With PBE0, we obtain for columbite-type MgNb2O6 an optical dielectric constant of 4.24.
Calculations on YbB6 [Pm-3m] with PBE0 yield a Debye temperature of 631 K. As measured, it has a Debye temperature of 274 K.
With revPBE+D3, we obtain for InN an elastic stiffness constant C33 of 209 GPa, an elastic stiffness constant C44 of 44.9 GPa and an elastic stiffness constant C66 of 50.8 GPa. Experimentally, InN (P63mc) has a C33 of 265 GPa (film, grazing-incidence inelastic x-ray scattering), a C44 of 55 GPa (film, grazing-incidence inelastic x-ray scattering) and a C66 of 58 GPa (film, grazing-incidence inelastic x-ray scattering).
With vdW-DF3-opt2, we obtain for BiSeI [Pnma] a formation energy from the elements of -0.42 eV atom⁻¹. Measurements on BiSeI (Pnma) find a formation enthalpy of -102.4 kJ/mol (powder, 298 K, EMF with an ionic-liquid electrolyte).
With r²SCAN, we obtain for rock-salt CsH [Fm-3m] a bulk modulus of 10 GPa. Experiment gives it a bulk modulus of 8 GPa (powder, high-pressure X-ray diffraction).
With revPBE+D3, we obtain for Cr2O3 [R-3c] a bulk modulus of 210 GPa. Experiment gives Cr2O3 (R-3c) a bulk modulus of 224 GPa (corundum).
With r2SCAN+rVV10, we obtain for K2CuIn3Se6 [C2/c] an a of 11.464 Å, a b lattice parameter of 11.473 Å, a lattice parameter c of 21.231 Å and a β of 97.87 degrees.
With r2SCANh, we obtain for GaAs an elastic stiffness constant C33 of 122 GPa, an elastic stiffness constant C44 of 63.2 GPa and an elastic stiffness constant C66 of 63.2 GPa. In the lab, it shows a C44 of 59.5 GPa (298 K).
Calculations on ThOTe [P4/nmm] with rev-vdW-DF2 yield a V/N of 21.6 Å³ per atom. Measurements on it find a volume of 21.47 Å³/atom (diffraction).
With revPBE, we obtain for hexagonal close-packed Tb a V/N of 33.6 Å³ per atom. In experiments on it, the volume is 32.13 Å³/atom (diffraction).
With CAM-B3LYP, we obtain for chalcopyrite CdSiAs2 (on the r2SCAN structure) a calculated VBM–CBM gap of 3.71 eV. When CdSiAs2 (I-42d) is measured, the band gap is 1.55 eV (chalcopyrite, at Γ).
Calculations on Na2Ti3O7 [P21/m] (on the r2SCAN structure) with B3LYP yield a calculated min. direct gap of 5.08 eV. As measured, it has an optical gap of 3.7 eV (pristine, undoped, UV-vis diffuse reflectance).
With B3LYP, we obtain for inverse spinel CoFe2O4 [Imma] a calculated min. direct gap of 2.20 eV.
With rev-vdW-DF2, we obtain for HgF [I4/mmm] a V/N of 19.0 Å³ per atom. Experiment gives HgF (I4/mmm) a volume of 18.25 Å³/atom (diffraction).
Calculations on BaSn2S5 [Pccn] with MS2 yield a V/N of 26.1 Å³ per atom. When BaSn2S5 (Pccn) is measured, the volume is 25.21 Å³/atom (293 K, diffraction).
Calculations on monoclinic Cu2GeS3 with LDA yield a polycrystalline shear modulus G of 39.4 GPa, a Young's modulus (isotropic average) of 104 GPa, an isotropic transverse contraction ratio of 0.317, an elastic stiffness constant C11 of 162 GPa, an elastic stiffness constant C12 of 67.6 GPa and an elastic stiffness constant C13 of 58.0 GPa.